Task: estimate the DFT-r2SCAN result for AuAgSc2 [P4/mmm].
Answer: CIELAB lightness 64, CIELAB a* (+ red, − green) 16, color parameter b* 0.00 and CIELAB chroma C* 16

Task: estimate the DFT-r2SCAN result for IrCaSr2 [Pnma].
Answer: Im ε_inter at ħω = 3 eV 7.9 and Im ε_inter at ħω = 5 eV 3.1

Task: estimate the r2SCAN+rVV10 result for SrLaAgTe3 [Cmcm].
Answer: mean Ag Bader volume 23.0 Å^3, mean Sr Bader volume 21.2 Å^3, mean La Bader volume 22.9 Å^3 and mean Te Bader volume 43.0 Å^3

Q: What does DFT-r2SCAN give for Ru4FeHf3 [P4/mmm]?
A: The ρ × λ (worst axis) is 22.9 ×10⁻¹⁶ Ω m² and the transport spin polarisation is 4 %.

Q: What does DFT-r2SCAN give for Zr3AgO [Pm-3m]?
A: The real permittivity ε′ at 633 nm is 1.6 and the ε2 at 633 nm is 19.

Task: estimate the r2SCAN shifted to the HSE06 gap result for SnAs2O4 [P21/c].
Answer: direct absorption edge (α = 1 μm⁻¹) 3.54 eV, calculated E_onset − Eg 0.08 eV, direct absorption edge (α = 10 μm⁻¹) 4.23 eV, α_dir(589 nm) 0.00 per μm and ideal solar conversion efficiency of a 0.5 micron thick PV cell without phonon-assisted absorption 1.1 %

Task: estimate the DFT-r2SCAN result for GaMnCa2Se5 [Cmc21].
Answer: electric field gradient (EFG) Vzz at manganese nuclei 1.19 ×10²¹ V/m², manganese electric field gradient (EFG) asymmetry parameter 0.15, Mn quadrupolar coupling magnitude 9.52 MHz, highest nuclear quadrupole resonance frequency of manganese 2.84 MHz, electric field gradient (EFG) Vzz at gallium nuclei -3.84 ×10²¹ V/m² and gallium electric field gradient (EFG) asymmetry parameter 0.37

Q: What does DFT-HSE06 give for CrNiCs2S4 [Fddd]?
A: The calculated lowest direct bandgap is 1.16 eV.

Task: estimate the r2SCAN+rVV10 shifted to the HSE06 gap result for UCl3F [C2/m].
Answer: refractive index in the long-wavelength limit 1.87, optical dielectric constant 3.52, refractive index at 589 nm 1.92, double refraction at long wavelengths 0.117, refractive-index anisotropy at 589 nm 0.133 and Abbe number (νd) 23

Q: What does DFT-r2SCAN give for Al3PtZr3 [Cmcm]?
A: The ρ × λ (worst axis) is 46.0 ×10⁻¹⁶ Ω m².

Task: estimate the r2SCAN+rVV10 result for K7O2I2Cl [I4/mmm].
Answer: ab-plane effective electron mass 0.40 m0 and c-axis electron effective mass 0.44 m0

Task: estimate the DFT-r2SCAN result for Al2CuRu [P4/mmm].
Answer: Ru-4d N(EF) per eV per Ru atom 0.63, Cu-3d N(EF) per eV per Cu atom 0.11 and Al-3p N(EF) per eV per Al atom 0.22

Q: What does r2SCAN+U give for Ba3Fe2ZrO8 [P-3m1]?
A: The TN is 31 K, the mean-field ordering temperature is 43 K, the Weiss constant θ is -70 K, the spin-wave bandwidth is 4.8 meV and the highest magnon speed is 2.8 km/s.

Task: estimate the DFT-r2SCAN result for Hg2PbF8 [I-42m].
Answer: conduction-band effective mass 0.29 m0

Q: What does DFT-r2SCAN give for ZnPd4Ti5 [Pmmm]?
A: The mean Ti Bader volume is 11.1 Å^3, the mean Pd Bader volume is 20.4 Å^3 and the mean Zn Bader volume is 17.3 Å^3.

Q: What does DFT-r2SCAN give for InRhGe [P-62m]?
A: The mean Rh Bader volume is 18.7 Å^3, the mean In Bader volume is 16.7 Å^3 and the mean Ge Bader volume is 16.3 Å^3.

Q: What does DFT-HSE06 give for BiK6F12 [R-3]?
A: The calculated Eg (one spin channel) is 3.22 eV.

Q: What does r2SCAN+rVV10 give for In2Li2Te3S [C2]?
A: The conduction-band effective mass is 0.28 m0.

Q: What does r2SCAN+U give for Mn6Bi4O19 [I23]?
A: The size of the spin moment per manganese atom with spin-orbit interaction included is 2.57 μB and the total ms (with SOC) is 15.97 μB per formula unit.

Q: What does r2SCAN+U give for MgFeTiP3O12 [R3c]?
A: The highest spin moment in any atom-centred sphere is 4.00 μB, the mean spin splitting ⟨ΔEs⟩ of the filled bands (topmost 1 eV) is 0.006 eV, the mean spin splitting ⟨ΔEs⟩ of the empty bands (lowest 1 eV) is 0.003 eV and the stabilization energy of the best altermagnetic state over the best competing magnetic state is 5.7 meV per magnetic atom.

Task: estimate the DFT-r2SCAN result for RuMgY2 [Pnma].
Answer: volume 25.5 Å³/atom

Task: estimate the DFT-r2SCAN result for Ga3CuCe [I4mm].
Answer: mean Bader charge on cerium atoms 1.45 e, mean Bader charge on copper atoms -0.59 e and mean Bader charge on gallium atoms -0.29 e

Q: What does DFT-r2SCAN give for BeCaKF5 [C2/c]?
A: The volume is 15.2 Å³/atom.

Task: estimate the r2SCAN+U result for V2CrFeO8 [C2/m].
Answer: effective hole mass parallel to a 6.3 m0 and mh* (∥ b) 7.7 m0

Task: estimate the DFT-r2SCAN result for AlPt2O6 [Pnnm].
Answer: stiffness coefficient c44 116 GPa, stiffness coefficient c55 88.7 GPa and stiffness coefficient c66 116 GPa

Q: What does DFT-r2SCAN give for CdKRbO2 [I4mm]?
A: The electron DOS effective mass is 0.81 m0, the NC (300 K) is 1.8e+19 per cm³, the energy separation between the two lowest conduction bands is 3.57 eV, the hole mass is 3.3 m0, the DOS effective mass m*_DOS (holes) is 5.6 m0 and the effective DOS Nv (T = 300 K) is 3.3e+20 per cm³.

Task: estimate the r2SCAN+U result for CeBa2NaF8 [I-4m2].
Answer: depth of the opposite-spin VBM below the overall VBM 4.32 eV and spin splitting between the conduction band edges 0.81 eV

In the lab, CsAlSiO4 (Pna21) shows a bulk modulus of 42 GPa (293 K, synchrotron powder diffraction to 10 GPa).
Q: What does DFT-r2SCAN give for CsAlSiO4 [Pna21]?
A: The bulk modulus K is 52 GPa.

Task: estimate the DFT-r2SCAN result for Pt6CoTi [P4/mmm].
Answer: Ti 3d orbital occupancy per atom 2.8, centroid of the occupied Ti 3d PDOS (EF = 0) -3.00 eV, Co 3d orbital occupancy per atom 7.5, centroid of the occupied Co 3d PDOS (EF = 0) -2.83 eV, Pt 5d orbital occupancy per atom 8.9 and centroid of the occupied Pt 5d PDOS (EF = 0) -3.70 eV

Task: estimate the DFT-r2SCAN result for Zn3V4Sc2N3 [C2/c].
Answer: intraband plasma frequency 1.76 eV, rms band velocity at the Fermi level 1.69 ×10⁵ m/s, ρλ 28.9 ×10⁻¹⁶ Ω m², smallest intraband plasma frequency 1.52 eV, maximum Drude plasma frequency 1.93 eV and product of bulk resistivity and mean free path (ρ0λ) along the optimal axis 25.1 ×10⁻¹⁶ Ω m²

Task: estimate the DFT-r2SCAN result for Zn2Pt2Ca3P4 [P-3m1].
Answer: Pt 5d orbital occupancy per atom 9.1, centroid of the occupied Pt 5d PDOS (EF = 0) -3.64 eV, Zn 3d orbital occupancy per atom 10, centroid of the occupied Zn 3d PDOS (EF = 0) -7.33 eV, P 3p orbital occupancy per atom 4.5 and centroid of the occupied P 3p PDOS (EF = 0) -3.20 eV

Q: What does DFT-r2SCAN give for IrAg3Cl6F2 [C2/m]?
A: The F 2p orbital occupancy per atom is 5.7 and the centroid of the occupied F 2p PDOS (EF = 0) is -3.99 eV.